First-principles data

At the PBEsol level, HfSiO4 (Cmmm, no. 65) shows a static εr of 21.7. When HfSiO4 (amorphous) is measured, the static permittivity is 15.
According to PBEsol, Zn2SiO4 (Pbam, no. 55) has a static εr of 16.3. In experiments on Zn2SiO4 (R-3), the static permittivity is 6.6 (polycrystal, millimetre-wave dielectric measurement).
According to LDA, ordered Sn0.75Si0.25C (P-43m, no. 215) has a static εr of 12.8.
At the PBE+D3(BJ) level, SbAsI6 (R3) shows a static εr of 17.8.
According to PBEsol, AlGa5P3As3 (Cm) (remark: doubtful) has a static εr of 13.4.
At the PBEsol level, ferroelectric LiNbO3 (R3c) shows a static εr of 38.4. In experiments on it, the static permittivity is 28 (single crystal, along polar axis).
At the PBEsol level, Ti2N2O (Cmc21, no. 36) shows a static εr of 11.7.
According to r2SCAN, BeZnCdTe3 (Cc, no. 9) has a static εr of 10.2.
According to PBEsol, Ag3NbS4 (P-43m, no. 215) has a static εr of 5.6.
According to PBEsol, monoclinic NaN3 has a static εr of 4.9. In experiments on NaN3 (R-3m), the static permittivity is 6.4.
According to PBEsol, ScBiGa2O6 (R3, no. 146) has a static εr of 26.4.
At the PBE level, ordered Hf0.5Zr0.5O2 (P-4m2, no. 115) shows a static εr of 115.8. As measured, Hf0.5Zr0.5O2 (ferroelectric orthorhombic, Pca21) has a static permittivity of 40 (film, 10 nm, C-V measurement).